DFT results

Crystal  Symmetry  Case  Functional  Remark  Result  experiment
Fe3 Ge1  Pm-3m, cubic  -  RPBE  -  net magnetic moment μ 1.69 Bohr magnetons per atom  saturation moment per atom 1.65 μB (cubic L1_2 (ε1), 0 K)
marcasite-type osmium diantimonide  -  [100] axis strained uniaxially by +1%  DFT-PBEsol  doubtful: the gap is so narrow that the bands may be inverted  electron effective mass 0.64 m_0  -
nickel disilicide  Fm-3m, cubic  -  LDA+SOC  -  calculated band gap 0.00 eV  -
Cu1 Li1 S3 Zr1  Cmcm, orthorhombic  -  DFT-PBE  -  average volume per atom 18.4 Å^3/atom  -
In6 N5 P1  P3m1, trigonal  +1.6% biaxial strain parallel to (0001)  DFT-PBEsol  -  calculated band gap 0.00 eV  -
AgHg2N  P4/mmm  -  DFT-HSE06  -  calculated band gap 0.00 eV  -
zinc(II) oxide  -  -  HSE06@PBE  -  calculated band gap 2.58 eV  band gap 3.37 eV (powder, 10 K, photoluminescence)
strontium titanium oxide  R3m, rhombohedral  -  DFT (LDA)  -  electron effective mass 0.60 m_0  SrTiO3 (Pm-3m): electron mass 1.5 mₑ (a cyclotron mass, at a low temperature, by quantum oscillations, on electron-doped single crystals)
N4 Ti1 V2 Zr1  P2/m, monoclinic  -  DFT (LDA)  doubtful  mean density of states in a window of roughly ±0.2 eV centred on EF 0.495 states/eV per atom  -
A-type Lu2O3  P-3m1  -  DFT-PBE  -  min. optical phonon freq. at Γ (imag. as negative) 100.8 cm⁻¹; ⟨ε∞⟩ 4.296  Lu2O3 (Ia-3): electronic permittivity 4
Ba1 Hf2 O6 Sr1  P4/mmm, tetragonal  3 GPa  DFT-PBE  -  average volume per atom 14.2 Å^3/atom  -
Ge2SeTe  -  sheet, +2% biaxial strain in its plane  r²SCAN+rVV10  -  calculated band gap 0.90 eV  -